Task: estimate the PET-MAD-S 1.6 (machine-learned potential) result for orthorhombic ordered Ba0.25Sr0.75Te (Cmmm).
Answer: Voigt–Reuss–Hill shear modulus 20.41 GPa, isotropic Young's modulus in the Voigt–Reuss–Hill (VRH) scheme 51.08 GPa, polycrystalline Poisson's ratio ν (Hill average) 0.252, aggregate compressional wave velocity V_P 3.561 km s⁻¹, v_t (polycrystal) 2.052 km s⁻¹ and Debye temperature from elastic wave velocities 200.0 K

Q: What does HSE06+D3 give for GaBrI2 (C2/m) (at 4.5 GPa)?
A: The volume is 31.9 Å3/atom.

Task: estimate the DFT (LDA) result for tetragonal SnAlKO4 (I-4) (remark: doubtful: it relaxed to a cell whose proportions differ from the given one's by over 8%).
Answer: E_form -2.37 eV/atom

Task: estimate the DFT-PBEsol result for LaCoGa5 (P4/mmm).
Answer: lowest optical-branch frequency at the BZ center (negative for an imaginary mode) 62.47 cm⁻¹

Q: What does PET-MAD-S 1.6 (machine-learned potential) give for TiNbRu3Al (Amm2)?
A: The Voigt–Reuss–Hill shear modulus is 109.4 GPa, the isotropic Young's modulus in the Voigt–Reuss–Hill (VRH) scheme is 276.4 GPa, the polycrystalline Poisson's ratio ν (Hill average) is 0.264, the aggregate compressional wave velocity V_P is 6.194 km s⁻¹, the v_t (polycrystal) is 3.508 km s⁻¹ and the Debye temperature from elastic wave velocities is 474.5 K.

Task: estimate the DFT-PBEsol result for triclinic Pt3Co3Mo2CrTa3 (P-1).
Answer: mixing energy relative to TaMoCoPt and TaCrCoPt in the Pmmm structure 6.153 meV atom⁻¹, polycrystalline Poisson's ratio ν (Hill average) 0.282, aggregate compressional wave velocity V_P 5.372 km s⁻¹, v_t (polycrystal) 2.958 km s⁻¹ and Debye temperature from elastic wave velocities 407.6 K

Task: estimate the DFT-PBEsol result for monoclinic ordered Ti2Mg0.75Cd0.25 (C2/m).
Answer: bulk modulus 82 GPa

Q: What does DFT-r2SCAN give for KNa2Hg3SbP (R3m) (remark: without LO-TO splitting)?
A: The ω_max(Γ) is 266 cm⁻¹.

Q: What does DFT-r2SCAN give for stannite Cu2MnSnS4 (I-42m)?
A: The lattice parameter along the a axis is 5.485 Å, the cell parameter along the c axis is 10.80 Å, the crystallographic density D_x is 4.382 g cm⁻³, the average nearest-neighbor distance is 2.334 Å, the shortest Cu–neighbor distance in the first coordination shell is 2.304 Å and the largest Cu–ligand distance in the first coordination shell is 2.304 Å.
When it is measured, a = 5.52, c = 10.812 Å (295 K, powder XRD) and the density is 4.32 g/cm³ (tetragonal, X-ray density).

Task: estimate the r²SCAN-L result for monoclinic VOCl2Br (C2/m) (remark: doubtful).
Answer: hole effective mass m_h* harmonically averaged over directions 1.379 m0

Q: What does DFT-PBEsol give for rhombohedral ordered PbSe0.2Te0.8 (R-3m)?
A: The C33 is 66.25 GPa, the C44 is 45.75 GPa, the polycrystalline Poisson's ratio ν (Hill average) is 0.252, the aggregate compressional wave velocity V_P is 3.159 km s⁻¹, the v_t (polycrystal) is 1.819 km s⁻¹ and the Debye temperature from elastic wave velocities is 188.8 K.

Q: What does optB88-vdW give for monoclinic Ag3Cs2H5 (C2/m)?
A: The calculated bandgap is 1.33 eV.

Task: estimate the TM result for tetragonal Be2SrPAs (I4mm).
Answer: E_form -0.67 eV/atom

Task: estimate the DFT-r2SCAN result for rhombohedral ordered GaP0.8Sb0.2 (R3m) (at a pressure of 3 GPa).
Answer: calculated minimum direct energy gap 0.274 eV

Task: estimate the DFT-PBEsol result for trigonal ordered CGe3.5Si1.5 (P3m1).
Answer: lowest optical-branch frequency at the BZ center (negative for an imaginary mode) 45.83 cm⁻¹

Q: What does DFT-r2SCAN give for cubic TiMnF6 (Fm-3m) (+2% uniaxial strain parallel to [111])?
A: The maximum local spin moment is 4.409 μB, the ΔE vs. the undeformed cell is 0.812 meV atom⁻¹ and the axial stress under uniaxial loading (tensile positive) is 0.858 GPa.

Q: What does optPBE-vdW give for tetragonal NiFeHfSi2 (I-4m2) (remark: without LO-TO splitting)?
A: The ω_max(Γ) is 507 cm⁻¹.

Task: estimate the DFT-PBEsol result for Mg3CdZn2O6 (P3m1).
Answer: lattice parameter along the a axis 3.303 Å, cell parameter along the c axis 15.88 Å, crystallographic density D_x 4.562 g cm⁻³ and average nearest-neighbor distance 1.988 Å

Q: What does DFT-HSE06 give for orthorhombic Zn3Pd3ScMg5 (Imm2)?
A: The D(E) averaged from about 0.4 eV below to about 0.4 eV above E_F is 0.327 states/eV per atom.

Task: estimate the DFT-r2SCAN result for tetragonal ordered Sc0.5In0.5N (P-4m2) (-1.5% uniaxial strain parallel to [001]).
Answer: average lateral strain 0.607 %

Q: What does DFT-HSE06 give for monoclinic InNa2Gd3S6 (C2/m)?
A: The lowest optical-branch frequency at the BZ center (negative for an imaginary mode) is 65.59 cm⁻¹.

Q: What does DFT (LDA) give for rhombohedral ReB3 (R-3m)?
A: The E_form is -0.10 eV/atom.

Task: estimate the rev-vdW-DF2 result for hexagonal Nb5CN4 (P-6m2).
Answer: D(E) averaged from about 0.2 eV below to about 0.2 eV above E_F 0.318 states/eV per atom

Task: estimate the rMS-RPBEl result for tetragonal Pd2ZrSr (P4/mmm) (-1.5% equibiaxial strain in (001), other strain components zero) (remark: doubtful).
Answer: Fermi-surface average of v_F 4.245 10⁵ m/s

Q: What does WC give for tetragonal NbHf2Sb (P4/mmm)?
A: The D(E) averaged from about 0.2 eV below to about 0.2 eV above E_F is 0.634 states/eV per atom and the Fermi-surface average of v_F is 4.286 10⁵ m/s.

Q: What does MACE-MPA-0 (machine-learned potential) give for tetragonal CuFe2MnN (P4/mmm)?
A: The lowest optical-branch frequency at the BZ center (negative for an imaginary mode) is 136.4 cm⁻¹.

Q: What does MACE-MPA-0+D3(BJ) (machine-learned potential) give for LiAgO (F-43m)?
A: The volume is 12.9 Å3/atom.

Q: What does DFT-r2SCAN give for orthorhombic Si2N2O (Cmc21) (biaxial ε_∥ = +1.5%, (001) plane)?
A: The ΔE vs. the undeformed cell is 5.825 meV atom⁻¹ and the ⟨σ_∥⟩ (tension positive) is 5.674 GPa.

Q: What does DFT-PBEsol give for cubic Cu2Pt (Fm-3m)?
A: The E_form is 0.36 eV/atom.

Q: What does r²SCAN+rVV10 give for tetragonal MnHf2 (I4/mmm) (same cell size and shape as Ta2Mn)?
A: The calculated bandgap is 0.00 eV.

Task: estimate the DFT-PBEsol result for tetragonal Pd2Fe2Sc3Zr (I4mm).
Answer: aggregate compressional wave velocity V_P 5.377 km s⁻¹, v_t (polycrystal) 2.694 km s⁻¹ and Debye temperature from elastic wave velocities 356.6 K

Q: What does DFT-HSE06 give for tetragonal MnSrCs2I2Br4 (I4/mmm)?
A: The lowest optical-branch frequency at the BZ center (negative for an imaginary mode) is -25.78 cm⁻¹.